Computed values

Compound	Symmetry	Case	experiment	Theory	Remark	Result
triclinic I2 S2 Zr1	#2	isolated sheet, 3-layer	-	HISS	-	CBM depth below vacuum 4.3 eV
tetragonal Sn1 Zr2 (100) surface	#129	6.1 Å thick film	-	r2SCAN	-	surface energy 1.8 J/m^2
tetragonal Pd1 Sr1 Te1 (110) surface	#109	4.7 Å thick film	-	r2SCAN+rVV10	-	surface energy 0.7 J/m^2
rhombohedral As2 Ba1 Li4 (11-20) surface	#166	11.1 Å thick film	-	LAK	doubtful: it includes the strain energy of another functional's geometry	surface energy 0.7 J/m^2
tetragonal La4 Pd1 Rh1	#124	-	-	HSE06	-	near-Fermi-level density of states (DOS, window half-width ≈ 0.4 eV) 0.925 states/eV per atom
Ba2LiOsO6	Fm-3m	neutral Li-on-Os antisite, 40-atom cell, from the pure elements	-	r2SCAN	doubtful: two programs disagree under PBEsol	defect formation enthalpy ΔHf 7.6 eV
tetragonal Cr1 Ni2 (001) surface	#139	10.7 Å thick film	-	r2SCAN	-	mean nearest-neighbour (NN) spacing 2.426 Å; geometric slab thickness excluding atomic radii 8.761 Å; minimum nearest-neighbour distance 2.421 Å
Li2HgBr4	I-4	-	-	PET-OMat-S (machine-learned potential)	-	atomic volume 31 Å3/atom
tetragonal B2 Ga1 Ir5 Mg2	#127	Al_Ga, sublattice concentration 1/4	-	rev-vdW-DF2	doubtful	near-Fermi-level density of states (DOS, window half-width ≈ 0.4 eV) 0.303 states/eV per atom
cubic Se	#221	Br_Se, sublattice concentration 1/32	-	PBEsol	-	near-Fermi-level density of states (DOS, window half-width ≈ 0.4 eV) 0.514 states/eV per atom
tetragonal Cu3 Ta1 Zn2	#123	Ti_Ta, sublattice concentration 1/4	-	r2SCAN+SOC	-	near-Fermi-level density of states (DOS, window half-width ≈ 0.4 eV) 0.435 states/eV per atom
monoclinic Mg2 Si1 Sn1 Sr2	#11	-	-	PBEsol	-	formation energy from the elements -0.5 eV atom⁻¹
Cd3Zn5Te8	Cm	Sb substituting for Te (site 6 of 8), 1 in 24	-	HSE06	doubtful: it includes the strain energy of another functional's geometry	substitution energy 1.9 eV
FeAl	Imma	(001) surface, 4.1 Å film	-	r2SCAN	-	magnetic moment per atom 1.3 Bohr magnetons per atom
γ-GaSe	#160	In_Ga (site 2 of 2), sublattice concentration 1/14	undoped GaSe (R3m): band gap 2.1 eV (Photoluminescence)	r2SCAN-L	-	theoretical largest spacing between adjacent energy levels near the Fermi level 1.231 eV; theoretical energy gap between occupied and unoccupied states 1.231 eV
tetragonal Ni1 Ru1 Sc2	#123	Au_Ni, sublattice concentration 1/8	-	r2SCAN	-	near-Fermi-level density of states (DOS, window half-width ≈ 0.4 eV) 0.418 states/eV per atom